r²SCAN gives Sn4Ge6SiC [#8] a formation energy of 0.25 eV/atom.
HSE gives PtRu2Ti3(110) [#123] (4.4 Å film) (remark: doubtful: it includes the strain energy of another functional's geometry) a surface energy of 2.07 J/m2.
HSE gives the (110) surface of Zr5Fe4Co [P4/mmm] (8.8 Å film) a magnetic moment of 0.69 μB/atom.
PET-OMAD-S (machine-learned potential) gives a neutral N vacancy (VN) in Mo3NbC2N2 [#187] (32-atom cell, from the pure elements) a formation energy of 2.75 eV.
optB86b-vdW gives Ru5Nb(100) [#65] (7.6 Å film) (remark: doubtful: the average over energy may be far from the value at the Fermi level itself, and can even change the other way) a density of states within about 0.2 eV of the Fermi level of 1.427 states/eV per atom.
HSE gives a film with its surfaces parallel to the (100) planes of AuPd (about 9 Å thick ({0001} on the underlying hexagonal axes)) a calculated band gap of 0.00 eV.
GGA-PBEsol gives SrO2(100) [#63] (10.3 Å film) an electron affinity of 1.52 eV.
r2SCAN+rVV10 gives Nb substituting for Mo (NbMo) (site 2 of 4) in ordered MoS0.25Se0.25Te1.5 [#1] (1 in 16) a lattice constant a of 3.478 Å, a lattice constant b of 6.022 Å, a lattice constant c of 14.17 Å, a mean distance from the doped site to its 6 nearest neighbours of 2.653 Å and a change in volume per atom of 0.134 %.
r²SCAN gives stannite ZnCu2GeSe4 [#121] (remark: doubtful: the gap is so narrow that the bands may be crossed or inverted) a calculated band gap of 0.09 eV. When ZnCu2GeSe4 (phase not stated) is measured, the band gap is 1.6 eV (direct).
PET-OMAD-S (machine-learned potential) gives a neutral Sn self-interstitial (Sn_i) in ordered Pb2SnS1.5Te1.5 [#156] (48-atom cell, from the pure elements) a formation energy of 1.68 eV.
SevenNet-0 (machine-learned potential) gives marcasite FeS2 [Pnnm] a volume of 13.6 Å³/atom. In the lab, it shows a volume of 13.61 Å³/atom (diffraction).
DFT-LDA gives Mn2NiO8 [P-3] (remark: doubtful: the gap is so narrow that the bands may be inverted) an electron effective mass of 1.77 m_e.
r²SCAN predicts that Fe substituting for Ru in Sr2RuNbO6 [Fm-3m] (1 in 4) has a lattice constant a of 7.962 Å, a mean distance from the doped site to its 6 nearest neighbours of 1.998 Å and a change in volume per atom of -0.129 %.
optB88-vdW predicts that Ge substituting for N (6-fold site) in BaHfN2 [P4/nmm] (1 in 16) (remark: doubtful: the moment doesn't fit the electron count, so bands are partly filled on this k-mesh) has a net spin moment of the cell of 0.556 μB and a largest spin moment on one atom of 0.310 μB.
GGA-PBEsol gives ordered Ba0.5Sr1.5Pt4GeSb3 [#42] a volume of 22.2 Å³/atom.
rVV10 gives an ultrathin sheet of LaH2Cl [#166] (1 layer) a cleavage energy of 0.26 J/m2.
RS-DDH predicts that H substituting for O (site 3 of 4) in La3AlO6 [Cmc21] (1 in 24) has a calculated widest gap near the Fermi level of 4.331 eV, a calculated gap between filled and empty levels of 1.939 eV, a net spin moment of the cell of 1 μB and a largest spin moment on one atom of 0.048 μB.
N12 predicts that an ultrathin sheet of RhSbSe4 [#12] (1 layer) has an electron affinity of 4.50 eV.
r²SCAN gives a neutral Fe-on-Ti antisite defect (FeTi) in InFe4Ti [#216] (24-atom cell) (remark: doubtful) a mean outward shift of the defect site's first shell of neighbours of -0.019 Å and a largest shift of a host atom of 0.040 Å.
r2SCAN+SOC predicts that P substituting for Se (PSe) (site 2 of 2) in ordered CuAlSe1.5Te0.5 [#5] (1 in 12) (remark: doubtful: it includes the strain energy of another functional's geometry) has a substitution energy of 1.17 eV.
r²SCAN gives a neutral Zn vacancy (VZn) (next to 1 Hf, 1 Ni and 12 Zn) in Zn11NiHf [#2] (26-atom cell) a mean outward shift of the defect site's first shell of neighbours of -0.021 Å and a largest shift of a host atom of 0.183 Å.
PET-OMat-S (machine-learned potential) predicts that Sb substituting for Ni (SbNi) (site 1 of 2) in Ni3GeS4 [#121] (1 in 12) has a substitution energy of 1.96 eV.
r2SCAN0 predicts that ZnK4Sb2 [#166] has a calculated widest gap near the Fermi level of 2.373 eV and a calculated gap between filled and empty levels of 2.373 eV.
GGA-PBEsol predicts that CuAu2Sr [#166] has a volume of 22.1 Å³/atom.
mBEEF predicts that Zn3HfMg2(110) [#123] (8.9 Å film) has a density of states within about 0.2 eV of the Fermi level of 0.471 states/eV per atom.
HISS+SOC predicts that CuPt2(001) [#62] (8.1 Å film) (remark: doubtful: it includes the strain energy of another functional's geometry) has a surface energy of 1.73 J/m2.
optB88-vdW gives a neutral Sc vacancy (VSc) (12-fold site) in Bi2RuSc6 [#189] (27-atom cell, from the pure elements) (remark: doubtful: it includes the strain energy of another functional's geometry) a formation energy of 1.81 eV.
HSE predicts that Al substituting for Pt (AlPt) (site 1 of 2) in Pt4Rh7Ru [#164] (6.25% Al) has a density of states within about 0.4 eV of the Fermi level of 0.941 states/eV per atom.
HISS predicts that Ir substituting for Pt (IrPt) (next to 4 Ge, 3 Pd and 3 Pt) in NiPt2PdGe2 [#156] (1 in 12) has a density of states within about 0.4 eV of the Fermi level of 0.257 states/eV per atom.
MACE-MPA-0 (machine-learned potential) gives neutral H in an interstitial position (H_i) in InAgPd2Sc4 [#166] (32-atom cell, from the pure elements) a formation energy of -0.30 eV.
GGA-PBEsol gives CdPb2Se3 [#164] a hole mass (harmonic mean over directions) of 0.299 m_e, a shear modulus (Hill average) of 23.68 GPa, a Young's modulus (Hill average) of 62.68 GPa, an elastic constant C11 of 88.05 GPa and an elastic constant C12 of 43.89 GPa.
BLYP predicts that MnKCl3(100) [#127] (10.3 Å film) (remark: not the ground state) has an electron affinity of 4.04 eV.